Simulation summary

Formula, Space group, System, Functional, Remark, top zone-centre optical mode [cm⁻¹], measured
D022 NbPd3, I4/mmm, -1% biaxial strain in the (110) plane, r²SCAN, without LO-TO splitting, 221, -
NaCdP, F-43m, -, PET-MAD-S 1.6 (machine-learned potential), without LO-TO splitting, 253, -
InAlPSb, No. 160, -, PBEsol, without LO-TO splitting, 419, -
Mn2P, No. 140, +1.2% shear strain between [001] and [110], HSE06, without LO-TO splitting, 517, -
Na2CaHfTe4, P2/m, -, HSE06, without LO-TO splitting, 209, -
W5NbAl2, No. 115, -, PBEsol, without LO-TO splitting, 348, -
CsRb2MgI5, No. 71, -, PET-OMat-S (machine-learned potential), without LO-TO splitting, 176, -
V2In, No. 139, -, HSE06, without LO-TO splitting, 323, -
ScZrIn, I4mm, -, HSE06, without LO-TO splitting, 241, -
wurtzite BeTe, -, at 1 GPa, PET-OMat-S (machine-learned potential), without LO-TO splitting, 512, "BeTe (F-43m): highest zone-centre phonon 461 cm⁻¹ (film, Raman scattering)"
Al2Se2Te, I41md, -, PET-OMAD-S (machine-learned potential), without LO-TO splitting, 425, -
ZnHgS2, Pmn21, -1.5% biaxial strain in the (001) plane, HSE06, without LO-TO splitting, 334, -
In2Al3Sb5, R-3m, -, MACE-MPA-0 (machine-learned potential), without LO-TO splitting, 188, -
A15 Ta3Au, Pm-3n, -, EAM (force field), without LO-TO splitting, 196, -
HfTa2Pt2S10, No. 12, -1.5% biaxial strain in the (100) plane, rVV10, without LO-TO splitting, 359, -
Cs2PdTe2, Immm, -, PBEsol, without LO-TO splitting, 204, -
NbAuAl, No. 194, -, MACE-MPA-0 (machine-learned potential), without LO-TO splitting, 257, -
Yb2O2Se, P-3m1, -, PBEsol, without LO-TO splitting, 448, -
Ni3InSn2, No. 191, -3% biaxial strain in the (0001) plane, HSE06, without LO-TO splitting, 288, -
LaOBr, P4/nmm, at 0.5 GPa, PBEsol, without LO-TO splitting, 445, -
HfRu2P2, No. 139, -, HSE06, without LO-TO splitting, 558, -
Ca6SnS8, No. 225, -, PET-OMat-S (machine-learned potential), without LO-TO splitting, 274, -
MoPt8, No. 139, -, r²SCAN, without LO-TO splitting, 181, -
Ba2Rh, No. 164, on the lattice of Ba2Au, HISS+SOC, without LO-TO splitting, 93, -
PbCl4, No. 121, at 4.5 GPa, sX-LDA, without LO-TO splitting, 372, -
Pb2MnTeO6, No. 225, -, vdW-DF2, not the ground state; doubtful; without LO-TO splitting, 581, -
Ta4Nb3, No. 139, -, PET-OMat-S (machine-learned potential), without LO-TO splitting, 188, -
BaSc2Mg, No. 225, -, PET-OMat-S (machine-learned potential), without LO-TO splitting, 165, -
YRhIn2, No. 63, "+1.6% biaxial strain in the (100) plane, other dimensions held", CHGNet 0.3.0 (machine-learned potential), without LO-TO splitting, 120, -
MnCoNiSn, No. 216, on the lattice of MnCoNiAl, PBEsol, without LO-TO splitting, 298, -
rocksalt MgSe, -, -2.25% uniaxial strain along [111], PBEsol, without LO-TO splitting, 197, -
ZrHf2S2Se4, No. 156, -, PET-OMat-S+D3(BJ) (machine-learned potential), without LO-TO splitting, 325, -